| Compound | Space group | Case | observed | Functional | Dimensionless e-ph coupling constant |
|---|---|---|---|---|---|
| La3MgN | #221 | - | - | linear response in r2SCAN | 0.61 |
| V5P2N | #55 | - | - | linear response in r2SCAN | 0.47 |
| V2Al3 | #83 | spin-orbit: if heavy | - | linear response in r2SCAN | 0.45 |
| YSc2Pd3 | P4/mmm | - | - | linear response in r2SCAN | 0.37 |
| ruthenium diboride (RuB2) | #59 | - | electron–phonon coupling constant = 0.37 (polycrystal, by McMillan's formula, McMillan formula) | linear response in r2SCAN | 0.39 |
| YZr4N4 | C2/m | spin-orbit: if heavy | - | linear response in r2SCAN | 0.71 |
| NiPdGe | P4/nmm | - | - | linear response in r2SCAN | 0.12 |
| La2Al7 | #164 | - | - | linear response in r2SCAN | 0.39 |
| HoCd2 | #191 | - | - | linear response in r2SCAN | 0.64 |
| Rh3Zn4 | #148 | - | - | linear response in r2SCAN | 0.17 |
| Ti3GaC2 | #194 | - | - | linear response in r2SCAN | 0.23 |
| gallium(I) selenide (Ga2Se) | #164 | - | - | linear response in r2SCAN | 0.76 |